DFT results

formula & symmetry & system & method & remark & result & experiment \\
\hline
Sb2 Sn2 Ti1 Zr1 & P4mm & - & PET-MAD-S 1.6 (machine-learned potential) & - & formation energy -0.41 eV atom⁻¹ & - \\
Ba1 Ga2 Sn2 Sr1 & P4mm & - & HSE06 & - & electronic density of states near the Fermi level (within about 0.2 eV) 0.455 states/eV per atom & - \\
wurtzite CdSe & P6_3mc & - & HISS & - & V/N 28.5 Å³ per atom & volume = 28.05 Å³/atom (diffraction) \\
MnP-type VS & - & -0.5% (001) biaxial strain & CHGNet 0.3.0 (machine-learned potential) & - & energy relative to the unstrained structure 0.508 meV atom⁻¹; ⟨σ∥⟩ (tension positive) -1.089 GPa & - \\
RbSc2Cl7 & Cmmm & +1.5% biaxial strain in the (001) plane & TASK & - & calculated Eg 3.43 eV & - \\
In1 N3 Sc1 Y1 & I4mm & +0.8% (001) biaxial strain & PET-OMat-S (machine-learned potential) & - & V/N 13.3 Å³ per atom & - \\
H1 S1 Y1 & P6_3/mmc & - & PBEsol on HSE06 bands + spin-orbit coupling & - & orientation-averaged electron mobility at 300 K 202.9 cm²/(V s); basal-plane component of the electron mobility tensor at 300 K 237.4 cm²/(V s); c-axis electron mobility at 300 K 134.1 cm²/(V s); hole mobility at 300 K averaged over x, y and z 233.4 cm²/(V s); in-plane (ab) hole mobility at 300 K 319.6 cm²/(V s); μh along c at 300 K 61.09 cm²/(V s) & - \\
As3 Cs2 Mg4 Na2 Sb1 & I4mm & -1.2% (001) biaxial strain & r²SCAN & without LO-TO splitting & ω_max(Γ) 346 cm-1 & - \\